Crystal	Space group	System	experimental value	Functional	Remark	Result
InGaS$_{3}$	Cc	-	-	HSE03	doubtful: it includes the strain energy of another functional's geometry	Ga$_{2}$S$_{3}$–In$_{2}$S$_{3}$ mixing energy (Cc endmembers as reference) 9.515 meV per atom
Pd3Cu2	P4/mmm	(110) surface, 7.7 Å film	-	r²SCAN	-	work function Φ 4.98 eV
YSc4In2N7	C2/m	-	-	r²SCAN	-	formation energy -1.49 eV per atom
Pd3Se2	R32	(0001) surface, 10.4 Å film	-	r²SCAN	doubtful: it includes the strain energy of another functional's geometry	E$_{surf}$ 1.03 J/m2
SrIrZnGa	R3m	neutral strontium monovacancy, 32-atom simulation cell	-	GGA-PBEsol	-	near-Fermi-level density of states (DOS, window half-width ≈ 0.4 eV) 0.482 states/eV per atom
Ir$_{2}$Co$_{3}$PtAl$_{2}$	Pmmm	-	-	SOGGA	-	net magnetic moment μ 0.60 Bohr magnetons per atom
YbB$_{6}$ (110) surface	Pm$\bar{3}$m	slab thickness = 8.7 Å	-	r²SCAN	-	E$_{surf}$ 3.29 J/m2
ScRuNiZn (110) surface	F$\bar{4}$3m	slab thickness = 6.4 Å	-	HSE	-	work function Φ 4.18 eV
Ta2Pt	I4/mmm	(101) surface, 13.7 Å film	-	TM	-	near-Fermi-level density of states (DOS, window half-width ≈ 0.2 eV) 0.808 states/eV per atom
Ga$_{8}$Se$_{3}$S$_{5}$	P1	-	-	RS-DDH	-	theoretical largest eigenvalue gap in the neighborhood of the Fermi level 2.272 eV; theoretical occupied-unoccupied gap 2.272 eV
ZrGeO$_{4}$	P4/nbm	-	-	LDA	-	conduction-band effective mass 1.07 m_0
Rb2KCoH6	Fm-3m	(110) surface, 5.9 Å film	-	HSE	-	ionisation energy 4.01 eV
AlB2-type ZrB$_{2}$	P6/mmm	magnesium at the zirconium position, substitution level 1/8	-	GGA-PBEsol	-	energy of substitution 3.32 eV
YRuZn$_{2}$	I4/mmm	neutral ruthenium monovacancy, pure-element reservoirs, 32-atom supercell	-	r²SCAN+rVV10	-	E$_{form}$ 1.24 eV
VWRhPt	Pmmm	rhenium at the tungsten position, substitution level 1/8	-	HSE	-	near-Fermi-level density of states (DOS, window half-width ≈ 0.4 eV) 0.405 states/eV per atom
La$_{3}$Pd$_{4}$	R$\bar{3}$	-	-	r²SCAN	-	unit-cell edge length a 14.01 Å; c lattice constant 5.806 Å
Mg$_{2}$LaZn$_{2}$	-	film with its surfaces parallel to the (100) planes, ~9 Å thick, indexed on the ordered crystal's axes, outermost La replaced by Ce	-	HSE	-	near-Fermi-level density of states (DOS, window half-width ≈ 0.2 eV) 0.585 states/eV per atom; near-E$_{F}$ spin polarization 5.84 %; highest spin magnetic moment among all atomic sites 1.077 μ_B
BeCdSe2	I-42d	-	-	GGA-PBEsol	-	G$_{VRH}$ 29.00 GPa; modulus of elasticity (Hill average) 75.68 GPa; single-crystal elastic constant C11 95.64 GPa; single-crystal elastic constant C12 53.49 GPa; single-crystal elastic constant C13 51.57 GPa
Fe$_{2}$CoNi$_{3}$ (11$\bar{2}$0) surface	P$\bar{3}$m1	slab thickness = 7.4 Å	-	HSE	doubtful: the cells may be in different spin or electronic states, so their differences needn't come from the stated change	near-Fermi-level density of states (DOS, window half-width ≈ 0.2 eV) 0.250 states/eV per atom; near-E$_{F}$ spin polarization 10.52 %; highest spin magnetic moment among all atomic sites 3.423 μ_B
Sn$_{2}$OF$_{5}$	C2/m	bromine at the oxygen position, substitution level 1/4	-	optB86b-vdW	doubtful: it includes the strain energy of another functional's geometry	energy of substitution 4.01 eV
BaAsF	Cmcm	(001) surface, 10.7 Å film	-	MS-PBEl	-	near-Fermi-level density of states (DOS, window half-width ≈ 0.2 eV) 0.169 states/eV per atom
bcc Ag	-	-	Ag (Fm-3m): volume 16.87 Å³/atom (diffraction)	WC	-	volume per atom 16.8 Å3/atom
CsMoO$_{3}$ (110) surface	P2$_{1}$/m	slab thickness = 8.0 Å	-	BLYP	-	highest spin magnetic moment among all atomic sites 0.869 μ_B
Ba2MgP2	Ibam	neutral Mg vacancy, 30-atom cell, from the pure elements	-	GGA-PBEsol	-	E$_{form}$ 2.67 eV
Mg$_{6}$CdZnO$_{8}$	C2/m	neutral oxygen monovacancy (site 3 of 4), 32-atom simulation cell	-	HISS	-	theoretical largest eigenvalue gap in the neighborhood of the Fermi level 3.299 eV; theoretical occupied-unoccupied gap 3.299 eV
Cd$_{3}$ZnS$_{4}$ (11$\bar{2}$0) surface	R3m	slab thickness = 8.1 Å	-	HSE	-	electron affinity χ 3.84 eV
Cs$_{2}$OsO$_{2}$Cl$_{4}$ (100) surface	I4/mmm	slab thickness = 14.4 Å	-	GGA-PBEsol	-	E$_{surf}$ 0.09 J/m2
SnGePb$_{3}$Si$_{3}$	Cm	-	-	GGA-PBEsol	-	volume per atom 29.1 Å3/atom
Nb$_{3}$WMo$_{2}$ (001) surface	Imma	slab thickness = 6.8 Å	-	r²SCAN	-	near-Fermi-level density of states (DOS, window half-width ≈ 0.2 eV) 1.017 states/eV per atom
Pt$_{4}$PdAu	P4/mmm	neutral antisite platinum on the gold sublattice, pure-element reservoirs, 24-atom supercell	-	PET-MAD-S 1.6 (machine-learned potential)	-	E$_{form}$ -0.09 eV
Ru$_{2}$RhAl$_{3}$	P$\bar{3}$m1	neutral rhodium monovacancy, pure-element reservoirs, 36-atom supercell	-	MACE-MPA-0 (machine-learned potential)	-	E$_{form}$ 2.71 eV
YAuIn	P31m	neutral antisite gold on the yttrium sublattice, 27-atom simulation cell	-	TASK	-	near-Fermi-level density of states (DOS, window half-width ≈ 0.4 eV) 0.388 states/eV per atom